DFT results

scheelite zirconium orthogermanate, -0.8% equibiaxial strain in (100); PBEsol (remark: without LO-TO splitting); highest phonon wavenumber at q = 0 (without LO–TO splitting): 774 cm⁻¹; vs lab value: unstrained ZrGeO4 (I41/a): highest zone-centre phonon = 802 cm⁻¹ (powder, Raman spectroscopy)
trigonal MgYAu2Zn2 [P-3m1]; r2SCAN (remark: without LO-TO splitting); highest phonon wavenumber at q = 0 (without LO–TO splitting): 239 cm⁻¹
Fr4ZnSb2 [R-3m]; r2SCAN (remark: without LO-TO splitting); highest phonon wavenumber at q = 0 (without LO–TO splitting): 277 cm⁻¹
Cu2SiSe3 [Imm2]; PBEsol (remark: without LO-TO splitting); highest phonon wavenumber at q = 0 (without LO–TO splitting): 414 cm⁻¹